Computed values

revTPSS predicts that CsCl-type TlI in Pm-3m, cubic has a theoretical widest band gap in the vicinity of the Fermi level of 1.767 eV and a theoretical energy gap between occupied and unoccupied states of 1.767 eV. As measured, TlI (Cmcm) has a band gap of 2.79 eV.
HSE predicts that a P-on-S substitution (site 2 of 2) in Mg3S2Se in P3m1, trigonal (1 in 8) has a theoretical widest band gap in the vicinity of the Fermi level of 2.739 eV, a theoretical energy gap between occupied and unoccupied states of 0.000 eV, a total spin magnetic moment of the cell of 1 μ_B and a maximum spin magnetic moment on a single atom of 0.334 μ_B.
GGA-PBE predicts that a Nb-on-Hf substitution in tetragonal HfO2 (1 in 8) has a theoretical widest band gap in the vicinity of the Fermi level of 3.286 eV and a theoretical energy gap between occupied and unoccupied states of 0.000 eV. In experiments on undoped HfO2 (amorphous), the band gap is 5.7 eV (electron energy loss spectroscopy).
r²SCAN predicts that an In-on-Zn substitution (site 1 of 2) in 4H-ZnS in P6_3mc, hexagonal (6.25% In) (remark: doubtful: the moment doesn't fit the electron count, so bands are partly filled on this k-mesh) has a theoretical widest band gap in the vicinity of the Fermi level of 1.957 eV and a theoretical energy gap between occupied and unoccupied states of 0.000 eV. Experimentally, undoped ZnS (4H, P63mc) has a band gap of 3.85 eV.
TPSS gives a neutral Ge vacancy (site 3 of 3) in ordered Ge1.5Si1.5N4 in Pm, monoclinic (28-atom cell) a theoretical widest band gap in the vicinity of the Fermi level of 2.432 eV and a theoretical energy gap between occupied and unoccupied states of 0.000 eV.
B3LYP predicts that CaGa2P2 in P6_3/mmc, hexagonal has a theoretical widest band gap in the vicinity of the Fermi level of 1.231 eV and a theoretical energy gap between occupied and unoccupied states of 1.231 eV.
HSE predicts that a neutral O vacancy (next to 1 Ge and 2 Sn) in ordered Sn0.5Ge0.5O2 in Pnc2, orthorhombic (24-atom cell) has a theoretical widest band gap in the vicinity of the Fermi level of 2.324 eV and a theoretical energy gap between occupied and unoccupied states of 2.324 eV.
revPBE+D3(BJ) predicts that rhombohedral Al4C3 in R-3m, rhombohedral has a theoretical widest band gap in the vicinity of the Fermi level of 1.435 eV and a theoretical energy gap between occupied and unoccupied states of 1.435 eV. Measurements on it find a band gap of 2.3 eV (single crystal, optical absorption).
HSE06@PBE predicts that a neutral Ge vacancy (site 1 of 2) in ordered Hf0.5Zr0.5GeO4 in I-4, tetragonal (24-atom cell) has a theoretical widest band gap in the vicinity of the Fermi level of 3.449 eV, a theoretical energy gap between occupied and unoccupied states of 2.109 eV, a total spin magnetic moment of the cell of 4 μ_B and a maximum spin magnetic moment on a single atom of 0.430 μ_B.
GGA-PBE predicts that SrCa2F6 in I4/mmm, tetragonal has a theoretical widest band gap in the vicinity of the Fermi level of 6.909 eV and a theoretical energy gap between occupied and unoccupied states of 6.909 eV.
LDA gives In3GaSe3S in P3m1 a theoretical widest band gap in the vicinity of the Fermi level of 0.260 eV and a theoretical energy gap between occupied and unoccupied states of 0.260 eV.
r²SCAN predicts that In3Ga2AlN6 in Cm has a theoretical widest band gap in the vicinity of the Fermi level of 1.059 eV and a theoretical energy gap between occupied and unoccupied states of 1.059 eV.